Simulation summary

Calculations on 2H-LiNbS₂ (No. 194) with PET-MAD-S 1.6 (machine-learned potential) yield an atomic volume of 15.9 Å^3/atom. Experiment gives LiNbS2 (P63/mmc) a volume of 15.49 Å³/atom (diffraction). Calculations on graphite (carbon) (No. 194) (+1.2% biaxial strain in the (0001) plane) with rev-vdW-DF2 yield an atomic volume of 8.9 Å^3/atom. In experiments on unstrained C (P63/mmc), the volume is 8.82 Å³/atom (diffraction). With PBE, we obtain for 2H-carborundum (at 1.5 GPa) an atomic volume of 10.4 Å^3/atom. When SiC (P63mc) at ambient pressure is measured, the volume is 10.34 Å³/atom (diffraction). With r²SCAN, we obtain for wurtzite beryllium monoxide an atomic volume of 6.9 Å^3/atom. Experimentally, it has a volume of 6.90 Å³/atom (diffraction). With r²SCAN, we obtain for rock-salt MgS (Fm-3m) (+3% uniaxial strain along [110]) an atomic volume of 17.8 Å^3/atom. As measured, unstrained MgS (Fm-3m) has a volume of 17.61 Å³/atom (diffraction). Calculations on tetragonal BaNi₂As₂ with r²SCAN yield an atomic volume of 20.2 Å^3/atom. Calculations on face-centered cubic gold (at 6 GPa) with vdW-DF-cx yield an atomic volume of 16.9 Å^3/atom. When Au (Fm-3m) at ambient pressure is measured, the volume is 16.96 Å³/atom (diffraction). Calculations on MoVC₂ (No. 164) with MACE-MPA-0 (machine-learned potential) yield an atomic volume of 10.0 Å^3/atom. Calculations on ordered Ta₀.₅Nb₀.₅C (No. 187) with r²SCAN yield an atomic volume of 13.1 Å^3/atom. Calculations on ordered RbI₀.₅Br₀.₅ (No. 123) with PET-OMAD-S (machine-learned potential) yield an atomic volume of 44.7 Å^3/atom. With TPSS, we obtain for MgBe₂N₂ (No. 164) (+1% uniaxial strain along [0001]) an atomic volume of 7.8 Å^3/atom. Experimentally, unstrained MgBe2N2 (P-3m1) has a volume of 7.70 Å³/atom (diffraction). With optB86b-vdW, we obtain for rutile germanium(IV) oxide (+1% biaxial strain in the (001) plane) an atomic volume of 9.7 Å^3/atom. As measured, unstrained GeO2 (P42/mnm) has a volume of 9.23 Å³/atom (diffraction).